BiCu3S3 [P212121] by r2SCAN -> mean atomic volume 19.2 Å3/atom [experimental value: volume = 19.26 Å³/atom (diffraction)]
Sc3Zr2In3 [P63/mcm] by r2SCAN -> shear modulus 40 GPa, elastic modulus 102 GPa
(041)-oriented Ca3Au2Bi2 surface [Cmmm] by r2SCAN -> work function φ 3.44 eV
Sb10S3 [R-3m], (0001) surface by r2SCAN+D4 -> γ_surf 0.19 J/m2
DyICl2 [Cmcm] by HSE06 (remark: 4f levels left out) -> calculated Eg^dir 3.57 eV, calculated energy gap including spin-orbit interaction 3.20 eV
(31-1)-oriented Ho2Re2C3 surface [C2/m] by PBEsol -> γ_surf 1.59 J/m2
Ga2V4O9 [P-3c1] by HSE06 -> calculated Eg^dir 2.32 eV, calculated energy gap including spin-orbit interaction 2.32 eV
Bi5Se8 [F-43m] by r2SCAN+rVV10 -> mass per unit volume 6.48 g/cm3, formation energy with respect to competing phases 113 meV atom⁻¹, crystal binding energy relative to isolated atoms 2.93 eV atom⁻¹, density of states at the Fermi level 0.379 per eV per atom
ZrVO4 [C2/c] by r2SCAN -> net spin moment 0.00 μ_B/atom
ZrCo3Si2 [C2/m] by r2SCAN+rVV10 -> incompressibility 186 GPa
(01-15)-oriented Bi4Te surface [P-3m1] by r2SCAN+rVV10 -> γ_surf 0.46 J/m2
Ba5Bi3O [Pnma] by r2SCAN+rVV10 -> shear modulus 13 GPa, elastic modulus 34 GPa
(332)-oriented Zr2Ge surface [I4/mcm] by r2SCAN -> work function φ 3.95 eV
MgZn3Se4 [I-42m] by HSE06 -> calculated Eg^dir 2.62 eV, mass per unit volume 4.65 g/cm3, formation energy with respect to competing phases 10 meV atom⁻¹
MoNiP [P-62m] by r2SCAN -> formation energy per atom -0.58 eV atom⁻¹
ThMg [Pm-3m] by r2SCAN -> calculated energy gap 0.00 eV
Ni15RhGe4 [P4/mmm] by r2SCAN -> shear modulus 94 GPa, elastic modulus 245 GPa
LaSiTe3 [P21/c] by Boltzmann equation in the hybrid HSE06 -> off-diagonal share of the lattice thermal conductivity at 300 K in an HSE06 BTE calculation 16.74 %, κph anisotropy ratio (max/min, 300 K, HSE06-BTE) 1.41, LTC in the most thermally resistive direction at 300 K from the phonon Boltzmann equation at the HSE06 level 0.71 W/(m·K), average fractional linewidth Γ/ω at T = 300 K from the HSE06 phonon BTE 1.96 %, Tr(κph)/3 at 300 K at the HSE06 level 0.857 W/(m·K)
NbNi5Cu2 [I4/mmm], (114) surface, no spin by r2SCAN -> γ_surf 2.14 J/m2
Cs2MnSnTe4 [Fddd] by r2SCAN+rVV10 (remark: without LO-TO splitting) -> highest-frequency Γ mode without LO–TO splitting 209 cm^-1
RbNa2VO4 [P21/m] by r2SCAN+U -> mass per unit volume 3.23 g/cm3
ZnNi9O10 [P-1] by Boltzmann equation in r2SCAN+U (remark: without scattering by spins) -> maximum-to-minimum directional phonon thermal conductivity ratio at 300 K from r²SCAN+U 1.13, smallest principal value of the r2SCAN+U lattice thermal conductivity tensor at 300 K 19.7 W/(m·K), r2SCAN+U BTE lattice thermal conductivity κ_lat at 300 K, averaged over x, y and z 21.05 W/(m·K)
PrPd3O4 [Pm-3n] by r2SCAN -> mean atomic volume 12.8 Å3/atom
Ba4SiP4 [P-43n] by r2SCAN+rVV10 -> mean atomic volume 30.7 Å3/atom